Simulation summary

## InAlGa6SrBa in No. 44
PET-MAD-S 1.6 (machine-learned potential) results
V/N: 22.9 Å³/atom

## Al2NiRu2 in No. 107, uniaxial strain ∥ [001]: +2.4%
GGA-PBEsol results
V/N: 12.8 Å³/atom

## C14H10P4 in No. 2
rVV10 results
V/N: 11.9 Å³/atom

## Ru3Ni3Ge2Si2 in Cm, -0.5% biaxial strain in the (010) plane
r²SCAN results
V/N: 13.7 Å³/atom

## trilayer nickelate Ni3La4O8, under an applied pressure of 6 GPa
GGA-PBEsol results
V/N: 12.7 Å³/atom
expt.: Ni3La4O8 (I4/mmm) at ambient pressure: volume = 13.72 Å³/atom (diffraction)

## Mg2SnGeO6 in C2/m
r²SCAN results
V/N: 10.0 Å³/atom

## AgGaSe2 in P-4m2
vdW-DF-cx results
V/N: 25.1 Å³/atom
expt.: AgGaSe2 (I-42d): volume = 24.42 Å³/atom (diffraction)

## AlWO4 in No. 12
PET-MAD-S 1.6 (machine-learned potential) results
V/N: 9.9 Å³/atom
expt.: volume = 9.78 Å³/atom (diffraction)

## YP in No. 63
rMS-RPBEl results
V/N: 22.6 Å³/atom
expt.: YP (Fm-3m): volume = 22.57 Å³/atom (diffraction)

## SbAlPAs in No. 109
r²SCAN results
V/N: 20.3 Å³/atom

## ThCr2Si2-type Co2SmP2, uniaxial strain ∥ [001]: +1.6%
BEEF-vdW results
V/N: 15.0 Å³/atom

## CuNi in Pmma
GGA-PBEsol results
V/N: 10.8 Å³/atom